Simulation summary

LaRhCo₂ (R-3m, no. 166) by HSE06 (remark: without LO-TO splitting) -> maximum zone-center phonon frequency (no LO-TO splitting) 246 cm^-1
ordered Cd₀.₇₅Mg₀.₂₅Se (R3m, no. 160) by PBEsol (remark: without LO-TO splitting) -> maximum zone-center phonon frequency (no LO-TO splitting) 291 cm^-1
CaZn₂In (P4/mmm, no. 123), on the lattice of CaAu2In by HSE06 (remark: without LO-TO splitting) -> maximum zone-center phonon frequency (no LO-TO splitting) 205 cm^-1
In4BNP4 (R3m), on the lattice of Ga4BNP4 by PET-OMAD-S (machine-learned potential) (remark: without LO-TO splitting) -> maximum zone-center phonon frequency (no LO-TO splitting) 829 cm^-1
Ti₃AuN (Pm-3m, no. 221) by HISS (remark: doubtful: the cells may be in different spin or electronic states, so their differences needn't come from the stated change; without LO-TO splitting) -> maximum zone-center phonon frequency (no LO-TO splitting) 661 cm^-1
tetragonal scheelite bismuth orthovanadate (I4₁/a, no. 88), -2% biaxial strain in the (001) plane by r2SCAN (remark: without LO-TO splitting) -> maximum zone-center phonon frequency (no LO-TO splitting) 840 cm^-1 [expt.: unstrained BiVO4 (monoclinic, C2/c): highest zone-centre phonon = 825 cm⁻¹ (powder, Raman spectroscopy)]
Fe₂CrCSn (P4/mmm, no. 123), +3% uniaxial strain along [001], other dimensions held by r2SCAN (remark: without LO-TO splitting) -> maximum zone-center phonon frequency (no LO-TO splitting) 596 cm^-1
vanadium mononitride (P-62m, no. 189) by r2SCAN (remark: without LO-TO splitting) -> maximum zone-center phonon frequency (no LO-TO splitting) 737 cm^-1
Zn₃PI₃ (Pm, no. 6) by r2SCAN (remark: without LO-TO splitting) -> maximum zone-center phonon frequency (no LO-TO splitting) 380 cm^-1
TiGe (P6₃/mmc, no. 194) by PET-OMAD-S (machine-learned potential) (remark: without LO-TO splitting) -> maximum zone-center phonon frequency (no LO-TO splitting) 310 cm^-1
Ti2Ag (I4/mmm), -0.5% uniaxial strain along [001] by HSE06 (remark: without LO-TO splitting) -> maximum zone-center phonon frequency (no LO-TO splitting) 311 cm^-1
ε-InSe (P-6m2), +2.25% shear strain between [1-100] and [0001] by r2SCAN+D3(BJ) (remark: without LO-TO splitting) -> maximum zone-center phonon frequency (no LO-TO splitting) 229 cm^-1 [expt.: unstrained InSe (P-6m2): highest zone-centre phonon = 226 cm⁻¹ (Raman scattering)]